RbAl3P6O20 (C2221): theory against experiment

Volume. In the lab it is 12.64 Å³/atom (diffraction). Calculations give 12.77 Å³/atom with r²SCAN.